Simulation summary

Crystal  Space group  Case  Functional  Computed electronic band gap [eV]  measured
LiBS2  No. 160  at 4 GPa  PBE0@PBE  2.53  -
Au3Cu5O4  No. 5  -  DFT-PBE  0.28  -
ZrSeS  Imma  -  SCAN  0.35  ZrSeS (alloy, P-3m1): band gap = 1.32 eV (optical absorption)
cinnabar (HgS)  No. 152  -  GW (G0W0 from PBEsol)  1.67  band gap = 2.1 eV (cinnabar (alpha), direct)